formula, symmetry, system, functional, remark, net magnetization [μB per atom], observed
Hf9Fe6CoIn14, "Fm-3m, no. 225", -, DFT-PBE, -, 0.00, -
UPSe, P4/nmm, -, WC, -, 0.68, "UPSe (I4/mmm): saturation moment per atom 0.3433 μB (5 K, spontaneous moment from easy-axis magnetisation)"
BaAl2Fe2O7, "P63/m, no. 176", under 4.5 GPa pressure, TASK, -, 0.83, -
Ba2CuSi2O7, "P-421m, no. 113", under 4 GPa pressure, DFT-r2SCAN, -, 0.08, -
NpAsTe, P4/nmm, +3% uniaxial strain along [001], r²SCAN+SOC, -, 1.15, -
Co2Rh3Pt2, "C2/m, no. 12", -, AM05, -, 0.74, -
CoPt2Ni3, "Pmmm, no. 47", under 4 GPa pressure, DFT-PBEsol, doubtful: two programs disagree under PBEsol, 0.73, -
Ru2Mn, "P-3m1, no. 164", in the Fe2Mn lattice, DFT (LDA), -, 0.33, -
CoAgCu3, "R3m, no. 160", "-3% biaxial strain in (0001), no Poisson relaxation", DFT-PBEsol, -, 0.28, -
Heusler FeCo2Ge, -, -, DFT (LDA), -, 1.20, saturation moment per atom 1.425 μB (full-Heusler)
MnSiN2, "P63/mmc, no. 194", in the MnCN2 lattice, DFT-HSE06, -, 1.08, -
TiAlSe3, "Pnma, no. 62", -, DFT-r2SCAN, -, 0.20, -
anti-ThCr2Si2-type Dy2BiO2, -, under 2.5 GPa pressure, r²SCAN+SOC, -, 1.95, -
Fe2Si, "P-3m1, no. 164", -1.6% strain applied along the [0001] axis, DFT (LDA), -, 0.63, -
NaFeO2, "P2/c, no. 13", -, DFT-PBEsol, -, 0.00, "NaFeO2 (R-3m): saturation moment per atom 1.25 μB (in a saturating field, pulsed-field magnetization to 25 T)"
LaEuNi2O6, "P4/mmm, no. 123", -, DFT-r2SCAN, -, 0.80, -